DFT results

r2SCAN and r2SCAN+rVV10 run on SnSr2Se3 [No. 71] (remark: has imaginary modes) finished: electronic permittivity = 8.28, refractive index = 2.88, birefringence = 0.766, reflectance below the gap = 0.234, electronic polarisability = 29.9 Å³ per formula unit, highest polar longitudinal frequency = 199 cm-1
DFT (r2SCAN) run on SnS2 [No. 227] finished: mean linear thermal expansion (100 K) = 4.9 ppm/K, mean linear thermal expansion (200 K) = 8.2 ppm/K, mean linear thermal expansion (300 K) = 9.2 ppm/K, mean linear thermal expansion (400 K) = 9.6 ppm/K, mean linear thermal expansion (500 K) = 9.8 ppm/K, mean linear thermal expansion (700 K) = 9.9 ppm/K
r2SCAN+rVV10 and r2SCAN run on ordered Cd0.75Zn0.25Te [No. 121] finished: strongest Raman line = 50 cm-1, strongest Raman line percent of area = 42, strongest Raman line efficiency = 290 ×10⁻⁹ per cm per sr, total Raman efficiency = 680 ×10⁻⁹ per cm per sr, mean electronic permittivity = 7.60
DFT (r2SCAN) run on TiSrO3 [No. 11], at 300 kelvin finished: median speed (heat carriers along the best direction) = 2.8 km/s, median lifetime (heat carriers along the best direction) = 4.7 ps
DFT (r2SCAN) run on tetragonal ZrH2 finished: volume = 9 Å³/atom; vs lab value: volume 9.25 Å³/atom (diffraction)
DFT (r2SCAN) run on delafossite AlAgO2 [No. 166] finished: band gap's slope at 300 K = -0.34 meV/K, band gap's zero point shift = -263 meV, band gap's shift at 300 K = -317 meV, band gap's change from 0 to 300 K = -54 meV, mean electronic permittivity = 5.30
DFT (r2SCAN) run on GaCuLaSrO5 [No. 8] finished: rms displacement at 298 K (Cu, a) = 0.059 Å, rms displacement at 298 K (Cu, b) = 0.097 Å, rms displacement at 298 K (Cu, c) = 0.059 Å, rms displacement at 298 K (Ga, a) = 0.077 Å, rms displacement at 298 K (Ga, b) = 0.064 Å, rms displacement at 298 K (Ga, c) = 0.078 Å
DFT (r2SCAN) run on BiAgSCl2 [No. 63] finished: strongest Raman line = 283 cm-1, strongest Raman line percent of area = 45, strongest Raman line efficiency = 2600 ×10⁻⁹ per cm per sr, total Raman efficiency = 5700 ×10⁻⁹ per cm per sr, mean electronic permittivity = 6.29
DFT (r2SCAN) run on ZnInAlF6 [Imma] (remark: has imaginary modes; without LO-TO splitting) finished: top optical phonon = 629 cm-1
DFT (r2SCAN) run on VTaO5 [No. 62] finished: percent change of axes for 1 percent of volume (a) = 0.31, percent change of axes for 1 percent of volume (b) = 0.27, percent change of axes for 1 percent of volume (c) = 0.42
r2SCAN + spin-orbit coupling run on MoO2F2 [Pmc21], electrons finished: Seebeck coefficient at 900 K (doping 1e+18 per cm³) = -709 μV/K, Seebeck coefficient at 900 K (doping 1e+19 per cm³) = -511 μV/K, Seebeck coefficient at 900 K (doping 1e+20 per cm³) = -312 μV/K, Seebeck coefficient at 900 K (doping 1e+21 per cm³) = -114 μV/K
DFT (r2SCAN) run on SbO2F [No. 15], at 600 kelvin finished: lattice thermal conductivity = 9.4 W/(m K), isotopically pure lattice thermal conductivity = 9.5 W/(m K), lattice thermal conductivity in 100 nm grains = 7.0 W/(m K), lattice thermal diffusivity = 3.1 mm²/s, isochoric heat capacity = 3.03 MJ/(m³ K), heat capacity weighted anharmonic linewidth percent of frequency = 3.3
DFT (r2SCAN) run on Ru3W [No. 187], at 600 kelvin finished: median free path (heat carriers) = 13 nm, median speed (heat carriers) = 2.1 km/s, median lifetime (heat carriers) = 5.8 ps
DFT (r2SCAN) run on AgNbS3 [Cmcm] (remark: may be too low, without LO-TO splitting) finished: highest phonon frequency = 382 cm-1
HSE06 + spin-orbit coupling run on AgScS2 [P-3m1] finished: undoped carriers of each sign (900 K) = 9.5e+14 per cm³
HSE06 + spin-orbit coupling run on pyrostilpnite (Ag3SbS3), negative charge carriers (e⁻) finished: Seebeck coefficient at 900 K (doping 1e+18 per cm³) = -721 μV/K, Seebeck coefficient at 900 K (doping 1e+19 per cm³) = -523 μV/K, Seebeck coefficient at 900 K (doping 1e+20 per cm³) = -326 μV/K, Seebeck coefficient at 900 K (doping 1e+21 per cm³) = -138 μV/K